Calculated properties

Calculations on a neutral antimony monovacancy (6-fold site) in monoclinic MnSb4Se7 (C2/m) (36-atom supercell, elemental reference states) with DFT-LDA (remark: not the ground state; doubtful: it includes the strain energy of another functional's geometry) yield an E_form of 1.86 eV.

With WC, we obtain for a neutral ruthenium monovacancy in tetragonal Ti3MoRuCo (P4mm) (24-atom supercell) a DOS near E_F (about ±0.4 eV) of 0.944 states/eV per atom, a spin polarization P close to the Fermi level of -0.55 %, a total spin magnetic moment of the cell of 1.095 μ_B and a highest spin moment of any atom of 0.471 μ_B.

With LAK, we obtain for CoNiAuCuN (Pmmm) a magnetization M of 0.39 μB per atom.

With r²SCAN, we obtain for the (11-20) hexagonal SrAuAg surface (P-6m2) (9.4 Å thin film) (remark: doubtful) a work function Φ of 3.34 eV.

Calculations on the (10-11) rhombohedral Pd2AuBi4 surface (R-3m) (11.8 Å thin film) with r²SCAN+SOC yield a work function Φ of 4.15 eV.

With GGA-PBEsol, we obtain for orthorhombic CaAuMg2Ga (Fmm2) a DOS near E_F (about ±0.4 eV) of 0.539 states/eV per atom.

Calculations on the (001) surface of Ba5Sb4 (Cmce) (9.0 Å film) with DFT-LDA (remark: doubtful: it includes the strain energy of another functional's geometry) yield an E_surf of 0.55 J m⁻².

Calculations on BaPdSi3 (I4mm) with r²SCAN+SOC yield a mean atomic volume of 19.9 A^3/atom.

With r²SCAN, we obtain for monoclinic In2S (P2_1/m) a mean atomic volume of 24.7 A^3/atom.

With optB88-vdW, we obtain for monoclinic Ga13Pb2As12Sb3 (Cm) (small pair separation) (remark: doubtful: it includes the strain energy of another functional's geometry) a binding energy E_b of the defect pair (negative for attraction) of -0.062 eV.

Calculations on triclinic ordered Mg0.25Cd0.25Hg0.5Se (P-1) with PET-OMat-S (machine-learned potential) (remark: doubtful: it relaxed to a cell whose proportions differ from the given one's by over 8%) yield a mean atomic volume of 29.1 A^3/atom.

Calculations on a neutral aluminum monovacancy (9-fold site) in tetragonal BaPtAl6 (P4/mmm) (32-atom supercell) with r²SCAN yield a DOS near E_F (about ±0.4 eV) of 0.339 states/eV per atom.

Calculations on a substitutional phosphorus impurity at the selenium site in a sheet of ordered MoSSe0.5Te0.5 (sublattice concentration 1/6) with GGA-PBEsol yield a total spin magnetic moment of the cell of 1 μ_B and a highest spin moment of any atom of 0.208 μ_B.

With GGA-PBEsol, we obtain for tetragonal In2SbSe (P4/mmm) a DOS near E_F (about ±0.2 eV) of 0.326 states/eV per atom and a Fermi velocity averaged over the Fermi surface of 9.592 10⁵ m/s.

Calculations on LaCoPO (P4/nmm) with HSE yield a magnetization M of 0.16 μB per atom. In experiments on it, the saturation moment per atom is 0.07375 μB (layered RMXO-type oxide, powder, dc magnetization).

With r²SCAN, we obtain for a substitutional phosphorus impurity at the sulfur site (site 2 of 2) in rhombohedral ScBi3S6 (R-3) (sublattice concentration 1/24) a total spin magnetic moment of the cell of 1 μ_B and a highest spin moment of any atom of 0.427 μ_B.